Simulation summary

Zn2MgS3 in I-4m2, #119, at 1 GPa; DFT-PBEsol; volume 20 Å³ per atom
CdMg2O3 in Immm, #71; MACE-MPA-0 (machine-learned potential); volume 11 Å³ per atom
Zr2TiWS8 in C2/m, #12; HSEsol; volume 20 Å³ per atom
BiCuLi2 in Cmcm, #63; DFT (r2SCAN); volume 20 Å³ per atom
ZnSe; DFT (LDA); volume 21 Å³ per atom; vs measured: volume 22.55 Å³/atom (diffraction)
In5P3As2 in C2, #5; DFT-PBEsol; volume 26 Å³ per atom
Mo2VNb in F-43m, #216; DFT (r2SCAN); volume 16 Å³ per atom
Hf2GaAl in Fm-3m; hybrid DFT (HSE06); volume 19 Å³ per atom
ZrTi3N2 in Imma, at 8 GPa; MS-PBEl; volume 13 Å³ per atom
RhVNb2 in P4/mmm, #123, under biaxial strain of +3% in the (001) plane; WC; volume 16 Å³ per atom
TiBaAs2O8 in P-3m1, #164; hybrid DFT (HSE06); volume 15 Å³ per atom
Ga5PAs3Sb in R3m, #160; DFT-PBEsol; volume 23 Å³ per atom
NaCO3 in R-3c, #167; HISS; volume 13 Å³ per atom
NiBa3O4 in R-3c, #167, uniaxially strained by -2.4% along [11-20]; hybrid DFT (HSE06); volume 18 Å³ per atom
W2TiTa in P2/m, #10; hybrid DFT (HSE06); volume 16 Å³ per atom
PbTi in Cmcm, #63; HISS; volume 21 Å³ per atom
Mg3MnFe2Pt6 in Cmmm; hybrid DFT (HSE06) (remark: not the ground state); volume 15 Å³ per atom
Nb2LuLaO8 in Cm, #8, under biaxial strain of +1% in the (001) plane; PET-MAD-S 1.6 (machine-learned potential); volume 13 Å³ per atom
moganite (SiO2) in C2/c; SCAN+rVV10; volume 12 Å³ per atom; vs measured: volume 12.67 Å³/atom (298 K, diffraction)
Al5AgMoNb in Pmm2, #25; DFT (r2SCAN); volume 16 Å³ per atom
AlTaMoC in P63mc, #186; r2SCAN+SOC; volume 14 Å³ per atom
InSc2Ag in P4/mmm, #123; DFT-PBEsol; volume 21 Å³ per atom
Ir5Co3 in P4/mmm; SevenNet-l3i5 (machine-learned potential); volume 13 Å³ per atom
wurtzite GeC in P63mc, #186; DFT (r2SCAN); volume 12 Å³ per atom